Relaxed structures from a DFT study of Sc on W's site in WO3 (P21/c)

They can include metastable forms and reference structures, such as a clean host or a free molecule. Learned potentials proposed many of the starting structures, and made any amorphous part.

A periodic cell (O48ScW15, charge +1), relaxed in DD-RSH-CAM with forces of up to 0.24 eV/Å left:
64
Lattice="0 -10.3897 0 10.5708 0 0.0118 5.0934 -5.1948 7.7434" pbc="T T T"
O 1.353 -3.729 0.001
O 9.177 -1.537 0.045
O 3.833 -6.73 0.053
O 9.351 -6.705 0.107
O 4.118 -1.556 0.057
O 10.568 -9.525 0.513
O 2.637 -10.556 1.636
O 5.035 -5.046 1.621
W 6.493 -4.058 1.645
W 6.522 -9.017 1.719
O 7.717 -5.343 1.674
W 1.184 -3.833 1.708
O 7.98 -10.463 1.847
O 5.195 -10.268 1.823
O 10.314 -4.869 1.836
O 2.429 -5.26 1.911
O 5.454 -7.593 1.98
O 10.75 -2.18 1.953
Sc 11.846 -9.024 2.098
O 2.9 -7.977 2.131
O 2.753 -2.628 2.1
W 9.033 -11.872 2.228
O 8.069 -7.914 2.151
W 3.809 -6.486 2.186
O 8.025 -2.877 2.249
O 5.495 -2.489 2.208
W 4.054 -11.791 2.262
O 10.717 -7.396 2.33
W 9.206 -6.517 2.286
O 6.503 -9.261 3.84
O 6.455 -4.259 3.796
O 11.741 -3.96 3.85
O 9.239 -11.559 3.921
O 3.917 -11.461 3.943
O 3.962 -6.305 3.888
O 11.626 -9.582 3.986
O 9.009 -6.154 3.961
W 6.405 -3.858 5.478
O 4.989 -13.156 5.609
O 7.647 -12.981 5.63
W 6.582 -9.113 5.56
W 11.679 -9.014 5.641
O 10.277 -7.909 5.611
O 12.955 -7.767 5.562
W 11.871 -3.904 5.575
O 12.993 -12.917 5.719
O 4.994 -7.993 5.732
O 7.685 -7.716 5.698
O 10.306 -13.145 5.798
O 13.11 -5.203 5.848
O 7.837 -10.382 5.874
O 5.256 -10.519 5.999
O 5.215 -5.373 5.953
O 10.496 -5.284 5.961
W 9.193 -11.749 6.102
O 13.128 -10.344 6.085
W 14.479 -6.572 6.072
W 9.089 -6.372 6.127
O 7.779 -5.132 6.133
W 14.406 -11.591 6.15
O 10.477 -10.514 6.162
O 6.138 -14.174 7.744
O 11.697 -8.78 7.72
O 11.782 -14.149 7.75
